First-principles data

natisite-type lithium titanium silicate by r²SCAN -> density 3.11 g cm⁻³, formation energy with respect to competing phases -16 meV/atom, E_coh 5.92 eV per atom
Ti2Mo2C3 [C2/m] by PBEsol -> density 6.93 g cm⁻³, formation energy with respect to competing phases 14 meV/atom, D(EF) 0.36 per eV per atom
Zr3S [Cmcm] by r²SCAN -> density 6.49 g cm⁻³, formation energy with respect to competing phases 28 meV/atom, E_coh 5.92 eV per atom, D(EF) 0.50 per eV per atom
double perovskite Ba2CoReO6 by r2SCAN+U -> density 7.71 g cm⁻³, formation energy with respect to competing phases 12 meV/atom
Hg2SnGeAs4 [I-4] by r2SCAN+rVV10 -> density 6.98 g cm⁻³, formation energy with respect to competing phases 35 meV/atom, E_coh 2.66 eV per atom, D(EF) 0.00 per eV per atom
YAl3O6 [C2/c] by r²SCAN -> density 4.14 g cm⁻³, formation energy with respect to competing phases 42 meV/atom, E_coh 6.64 eV per atom
InAl2P3 [Cc] by r2SCAN+rVV10 -> density 3.30 g cm⁻³, formation energy with respect to competing phases 3 meV/atom, E_coh 4.06 eV per atom
Cs3FeBr5 [I4/mcm] by r²SCAN -> density 3.96 g cm⁻³, formation energy with respect to competing phases -3 meV/atom, E_coh 3.13 eV per atom
L10 NiPt [P4/mmm] by OFR2 -> density 16.32 g cm⁻³, D(EF) 1.17 per eV per atom
La5InTe4 [I4/m] by PBEsol -> density 6.65 g cm⁻³, formation energy with respect to competing phases 16 meV/atom, D(EF) 0.51 per eV per atom
Ba2Pb3O8 [C2/m] by r²SCAN -> density 7.35 g cm⁻³, formation energy with respect to competing phases 0 meV/atom, E_coh 4.38 eV per atom
Hf2ZrSb [P42/mmc] by r²SCAN -> density 10.94 g cm⁻³, formation energy with respect to competing phases 143 meV/atom, E_coh 5.60 eV per atom, D(EF) 1.19 per eV per atom
gamma-lithium iron(III) oxide by r2SCAN+U -> density 4.40 g cm⁻³, formation energy with respect to competing phases -60 meV/atom [experiment: LiFeO2 (cubic, Fm-3m): density 4.368 g/cm³ (single crystal)]
ordered Hf0.2Ti0.8Se2 [P-3m1] by r2SCAN+D4 -> density 5.58 g cm⁻³, formation energy with respect to competing phases 12 meV/atom, D(EF) 0.10 per eV per atom
V6Mo5Ir [Immm] by r²SCAN -> density 9.56 g cm⁻³, formation energy with respect to competing phases 7 meV/atom, E_coh 5.53 eV per atom, D(EF) 0.51 per eV per atom
Sr5Cr5O14 [R-3m] by r²SCAN -> density 5.09 g cm⁻³, formation energy with respect to competing phases 9 meV/atom, E_coh 5.46 eV per atom, D(EF) 0.41 per eV per atom
GaAlAsP [I2_12_12_1] by r²SCAN -> density 3.90 g cm⁻³, formation energy with respect to competing phases 19 meV/atom, E_coh 3.75 eV per atom
eta-Hf3N2 [R-3m] by r²SCAN -> density 13.50 g cm⁻³, formation energy with respect to competing phases -28 meV/atom, E_coh 7.34 eV per atom, D(EF) 0.251 per eV per atom
MgZnO2 [Pna21] by r²SCAN -> density 4.28 g cm⁻³, formation energy with respect to competing phases 52 meV/atom, E_coh 4.47 eV per atom
Sr2Cu3O5 [Cmmm] by r²SCAN -> density 5.63 g cm⁻³, formation energy with respect to competing phases 7 meV/atom, E_coh 4.65 eV per atom
zinc aluminum selenide [I-4] by r2SCAN+rVV10 -> density 4.35 g cm⁻³, formation energy with respect to competing phases -28 meV/atom, E_coh 3.83 eV per atom [experiment: density 4.37 g/cm³ (direct experimental density, not x-ray)]
Hf2Pt3Zn [P4mm] by r²SCAN -> density 16.36 g cm⁻³, formation energy with respect to competing phases 21 meV/atom, E_coh 6.25 eV per atom, D(EF) 0.30 per eV per atom
YSc(BO3)2 [R-3] by r²SCAN -> density 3.83 g cm⁻³, formation energy with respect to competing phases 11 meV/atom, E_coh 7.07 eV per atom
CuMg2InSe4 [Cm] by r2SCAN+rVV10 -> density 4.49 g cm⁻³, formation energy with respect to competing phases 42 meV/atom, E_coh 3.61 eV per atom
HoNiCu4 [P-6m2] by r²SCAN -> density 9.43 g cm⁻³, formation energy with respect to competing phases -6 meV/atom, D(EF) 0.50 per eV per atom
Be2SnSiP4 [I-4] by r²SCAN -> density 3.29 g cm⁻³, formation energy with respect to competing phases 18 meV/atom, E_coh 3.99 eV per atom
NaCu4As2 [R-3m] by r2SCAN+rVV10 -> density 6.38 g cm⁻³, formation energy with respect to competing phases 7 meV/atom, E_coh 3.58 eV per atom, D(EF) 0.28 per eV per atom
Hf5C4N [Immm] by r²SCAN -> density 12.87 g cm⁻³, formation energy with respect to competing phases -2 meV/atom, E_coh 8.06 eV per atom, D(EF) 0.14 per eV per atom
delta-molybdenum mononitride [P6_3mc] by r²SCAN -> density 9.09 g cm⁻³, E_coh 5.72 eV per atom, D(EF) 0.34 per eV per atom [experiment: MoN (hexagonal): density 9.2 g/cm³ (298 K)]
Tb2Ni2In [Cmmm] by r²SCAN -> density 8.99 g cm⁻³, formation energy with respect to competing phases -35 meV/atom, D(EF) 0.53 per eV per atom
Bi2ZnO4 [C2/m] by r2SCAN+rVV10 -> density 8.83 g cm⁻³, formation energy with respect to competing phases 57 meV/atom, E_coh 3.98 eV per atom
cubic scandia [Ia-3] by r²SCAN -> density 3.85 g cm⁻³, formation energy with respect to competing phases -898 meV/atom, E_coh 7.17 eV per atom [experiment: density 3.864 g/cm³ (powder, given as specific gravity), cohesive energy 7.03 eV per atom (with the zero-point motion left in, extrapolated to 0 K, from enthalpies of formation and atomisation)]